Compound	Space group	Case	Method	Remark	Result	measured
BaZrNi8Sn2	Cmmm	-	RPBE	-	density of states within about 0.4 eV of the Fermi level 0.935 states/eV per atom	-
Sr₂CuO₃	Immm, no. 71	-	LAK	-	density of states within about 0.2 eV of the Fermi level 0.113 states/eV per atom	-
WSeTe	-	freestanding sheet, +2% biaxial strain in its plane	rev-vdW-DF2	without LO-TO splitting	highest zone-center phonon 267 cm⁻¹	-
In₂AlSb₂As	P3m1, no. 156	-	DFT-LDA	-	shear modulus (Hill average) 26.20 GPa; Young's modulus (Hill average) 67.50 GPa; elastic constant C11 92.49 GPa; elastic constant C12 36.52 GPa; elastic constant C13 29.86 GPa; elastic constant C33 101.1 GPa	-
ZrPtS₂Se₂	P3m1, no. 156	+2.25% shear strain between [0001] and [1-100]	PBE+D3(BJ)	-	energy relative to the unstrained cell 0.328 meV/atom; shear stress 0.211 GPa	-
Ti2WPtSi4	Pm	-	DFT-LDA	-	density of states within about 0.2 eV of the Fermi level 0.442 states/eV per atom	-
SiC	P3m1, no. 156	+2% uniaxial strain along [0001]	GFN1-xTB (tight binding)	-	hole mass (harmonic mean over directions) 0.909 m_e; energy relative to the unstrained cell 5.866 meV/atom; uniaxial stress, positive in tension 8.240 GPa	unstrained SiC (α, hexagonal, P63mc): hole mass = 1 m_e
YGe₂NbO₈	I4̄, no. 82	+2% uniaxial strain along [100]	HSE06@PBE	-	calculated smallest direct gap 4.926 eV	-
Fe₂Co₃Ag₃	P4mm, no. 99	+1.5% uniaxial strain along [001], other dimensions held	DFT-LDA	-	magnetic moment 1.2 μB per atom	-
Li2TaNbO6	C2	-	DFT (PBEsol)	-	hole mass (harmonic mean over directions) 1.553 m_e	-
ordered Zr₀.₅Ti₀.₅O₂	P2/c, no. 13	+2% biaxial strain in the (010) plane, other dimensions held	DFT (PBE)	-	electron effective mass 0.79 electron masses	-
ZrMoP	P-62m	+0.8% biaxial strain in the (0001) plane	DFT (PBE)	doubtful: it includes the strain energy of another functional's geometry	energy relative to the unstrained cell -3.892 meV/atom	-
TiMoAl₄	Amm2, no. 38	-	DFT (PBE)	-	density of states within about 0.2 eV of the Fermi level 0.659 states/eV per atom	-
Ag₃Cu₃SnSb	Pmm2, no. 25	-	PET-OMAD-S (machine-learned potential)	-	lowest optical phonon at the zone centre (negative if imaginary) 57.90 cm⁻¹	-
TiPtSi	F4̄3m, no. 216	-	DFT (PBEsol)	without LO-TO splitting	highest zone-center phonon 295 cm⁻¹	-
YI₃	P3̄1m, no. 162	on the lattice of BiI3	PBE+D3(BJ)	-	static dielectric constant 7	-
Ag₆SiSb	Pmm2, no. 25	-	DFT (PBEsol)	-	density 9.513 g/cm³; mean distance to the nearest neighbour 2.843 Å; lattice constant a 4.629 Å; lattice constant b 5.925 Å; lattice constant c 5.073 Å; mean distance from the Si site to its 12 nearest neighbours 2.877 Å	-
Pt₄GeV	P6̄m2, no. 187	-	AM05	-	volume 15 Å³ per atom	-
Ti2NbVSe8	Pmmm	-	DFT (PBEsol)	-	density of states within about 0.4 eV of the Fermi level 0.548 states/eV per atom; spin polarisation near the Fermi level 23.47 %; largest spin moment on one atom 0.807 μB	-
Li₂In	Cmcm, no. 63	-	DFT-LDA	-	volume 17 Å³ per atom	-
KLaTi2O6	Fm-3m	-	LDA+U	-	electron effective mass 0.61 electron masses	-
Zr₃GeO₈	Pmmm, no. 47	-	PET-MAD-S 1.6+D3(BJ) (machine-learned potential)	-	volume 12 Å³ per atom	Zr3GeO8 (I-42m): volume = 10.91 Å³/atom (diffraction)
Sr₂ScNbO₆	P4/mmm, no. 123	-	DFT (PBEsol)	-	electron effective mass 0.63 electron masses	-
SnO	-	freestanding sheet, +4% uniaxial strain along a shortest lattice vector	rSCAN	-	electron affinity 2.5 eV	-
Al₂GaPAs₂	Immm, no. 71	at 2 GPa	PET-OMAD-S (machine-learned potential)	-	volume 17 Å³ per atom	-
Ba₂FeTaO₆	P4/mmm, no. 123	-2% biaxial strain in the (001) plane	DFT (PBE)	not the ground state	density of states within about 0.2 eV of the Fermi level 0.223 states/eV per atom; spin polarisation near the Fermi level -55.09 %; largest spin moment on one atom 3.370 μB; energy relative to the unstrained cell 10.70 meV/atom; mean in-plane stress, positive in tension -6.016 GPa	-
Zn₂InGaO₅	P6₃/mmc, no. 194	+3% biaxial strain in the (0001) plane	SevenNet-l3i5 (machine-learned potential)	-	volume 13 Å³ per atom	-
tetragonal BaSnF₄	-	-0.8% biaxial strain in the (001) plane	HSE06 hybrid DFT	-	calculated smallest direct gap 4.593 eV	-
Au₄V₂O₇	P3̄m1, no. 164	-	PET-MAD-S 1.6 (machine-learned potential)	-	lowest optical phonon at the zone centre (negative if imaginary) -238.1 cm⁻¹	-
CoSe	P63/mmc	-	WC	-	density of states within about 0.2 eV of the Fermi level 0.916 states/eV per atom; mean Fermi velocity 3.233 10⁵ m/s	-
ordered IrGe₀.₂₅Si₀.₇₅	R3, no. 146	-	DFT (PBEsol)	doubtful	density of states within about 0.2 eV of the Fermi level 0.099 states/eV per atom	-
AgBiSCl₂	Cmcm, no. 63	-	r²SCAN+D3(BJ)	-	electron effective mass 0.38 electron masses	-